Calculated properties

cubic Ba2TaMnO6 (Fm-3m, cubic) by PBEsol (remark: not the ground state; without LO-TO splitting) → highest Γ-point phonon frequency 766 1/cm
LiNbO3-type MgTiO3 (R3c), +2% uniaxial strain along [11-20], other dimensions held by PET-OMat-S (machine-learned potential) → energy relative to the unstrained structure 3.721 meV atom⁻¹, uniaxial stress (tension positive) 5.558 GPa
orthorhombic Al2HfO5 (Cmcm, orthorhombic) by r2SCAN+D3(BJ) → average electronic part of the relative permittivity 3.339, zero-frequency electronic refractive index (directional average) 1.827
tetragonal Hg2GeTe4 (I-4, tetragonal) by HSEsol → calculated VBM–CBM gap 0.8 eV [observed: band gap = 0.4 eV (polycrystal, Goldsmid-Sharp estimate from the measured Seebeck maximum)]
tetragonal WMoPt4 (P4/mmm, tetragonal) by HSE06 → lowest Γ-point phonon frequency excluding acoustic modes (imaginary reported as negative) 48.08 1/cm
tetragonal Sc3Ru2Tl (P4/mmm, tetragonal), on the lattice of Sc3Ru2Al by PBEsol+SOC → density of states within about 0.2 eV of the Fermi energy 0.429 states/eV per atom
tetragonal CaRhCoP2 (I-4m2, tetragonal) by MS-PBEl → magnetic moment per atom 0.2 Bohr magnetons per atom
infinite-layer CaCuO2, +0.75% uniaxial strain along [110] by r2SCAN → cell volume per atom 12 Å³/atom